Computed values

formula  space group  case  functional  remark  result  observed
TiCuLaBaO₆  P4/mmm  (1 0 1)-oriented surface  DFT-r2SCAN  -  surface energy 1.24 J/m2  -
CaFeMoSb2(PO4)6  R3  -  r2SCAN+U  -  shear modulus 46 GPa; Young's modulus 115 GPa  -
Si₂O₃Te  P2₁  -  r2SCAN+rVV10  -  shear modulus 30 GPa; Young's modulus 64 GPa  -
Cu₂₁Mn₃Si₃O₃₂P₅  P1  -  DFT-HSE06  -  theoretical band gap 2.00 eV  -
Hf2TaC3  P-3m1  -  DFT-r2SCAN  -  bulk modulus 277 GPa  -
Li2ZnSnSe2S2  Pc  -  DFT-r2SCAN  -  formation energy -1.00 eV/atom  -
B2 GaCo  Pm-3m  -  DFT-PBEsol  -  volume 11.4 Å³/atom  volume 11.98 Å³/atom (diffraction)
IrKS₂  P-3m1  (0001)-oriented surface  DFT-r2SCAN  may be polar  surface energy 1.21 J/m2  -
AlPtNb  F-43m  -  DFT-r2SCAN  -  theoretical band gap 0.35 eV  -
Zr₃CaC₂N₂  R-3m  (01-18)-oriented surface  DFT-r2SCAN  -  surface energy 1.36 J/m2  -
InAl4N5  I-4  -  DFT-r2SCAN  -  density 4.31 g/cm³; energy above competing phases 43 meV/atom; cohesive energy 5.35 eV/atom  -
SnBeMg₁₅Si₁₅As₂₄P₈  P1  -  r2SCANh  -  volume 22.6 Å³/atom  -
In₃Cu₃Pd₄Ni₂  P-1  (0 2 -1)-oriented surface, no spin  DFT-r2SCAN  -  work function 4.64 eV  -
WSn₇Sr₁₆O₃₂  P2/m  (0 1 0)-oriented surface  DFT-r2SCAN  -  surface energy 0.92 J/m2  -
Hg₅K₁₆Te₈  P4/mmm  (1 1 8)-oriented surface  r2SCAN+rVV10  -  ionization potential 3.65 eV  -
Al₆Ga₂Co  P-62m  (10-11)-oriented surface, no spin  DFT-r2SCAN  -  surface energy 1.09 J/m2  -
Ag₃S  P-31m  -  r2SCAN+rVV10  -  density 7.74 g/cm³; energy above competing phases 81 meV/atom; cohesive energy 3.15 eV/atom; states at Fermi level 0.05 per eV per atom  -
SnCdRh  P4/nmm  -  DFT-r2SCAN  -  volume 20.0 Å³/atom  -
PbBiO₅N  C222₁  -  DFT-HSE06  -  magnetic moment 0.00 μB/atom  -
Pd₈Rh₉Mn₄Mg₁₂Sr₂  P-3m1  (0001)-oriented surface  r2SCAN+rVV10  -  work function 2.49 eV  -
Ca₃Li₄Si₂N₆  C2/c  -  r2SCAN+rVV10  -  bulk modulus 104 GPa  -
TiZn₂O₄  I-42d  -  r2SCAN+rVV10  -  density-of-states mass of the electrons 0.54 mₑ; density-of-states mass of the holes 6.17 mₑ; electrons' least distance to the next band, among the states near their edge 0.65 eV; electron mass in the lightest direction 0.54 mₑ; electron mass in the heaviest direction 0.58 mₑ; distance from the electrons' edge to the other spin's 0.00 eV  -
V₉Ni₄O₂₇  P1  -  r2SCAN+U  -  volume 11.0 Å³/atom  -
BiPd₆Pa  P4/mmm  -  DFT-r2SCAN  -  magnetic moment 0.00 μB/atom  -
Al₂Ir₂Os₂ZrHf  P-4m2  -  DFT-r2SCAN  -  bulk modulus 238 GPa  -
Sc₂N  R-3m  -  DFT-r2SCAN  -  shear modulus 56 GPa; Young's modulus 143 GPa  -
Na2ZnGeO4  Pc  -  DFT-r2SCAN  -  theoretical band gap 3.29 eV  -
Na₂N₂H₆Te  C2/m  (0 0 1)-oriented surface  HSE06, as a correction to r2SCAN+rVV10  -  ionisation energy by HSE06 3.60 eV; electron affinity by HSE06 0.81 eV  -
B-Nb2O5  C2/c  -  DFT-r2SCAN  -  density 5.22 g/cm³; energy above competing phases -75 meV/atom; cohesive energy 6.73 eV/atom  density 5.29 g/cm³ (B, X-ray); Nb2O5 (phase not stated): cohesive energy 6.79 eV per atom
FeSi-type OsSi  P213  interstitial H  DFT-r2SCAN  -  binding energy of one added H atom -1.52 eV; volume that one added H atom takes up 3.8 Å³; change of the cell's net moment with one H atom added 0.00 μB  -
Sn₂Pd₃Ge  P2₁/c  -  DFT-r2SCAN  -  shear modulus 41 GPa; Young's modulus 111 GPa  -
wurtzite ZnO  P63mc  -  r2SCAN's harmonic phonons, and in part a learned potential's expansion of a structure that it relaxed and DFT didn't  -  zero-point shift of the gap, with r2SCAN's phonons -228 meV; shift of the gap at 300 K from the static crystal's, with r2SCAN's phonons -301 meV; change of the gap with temperature near 300 K, with r2SCAN's phonons -0.402 meV/K  -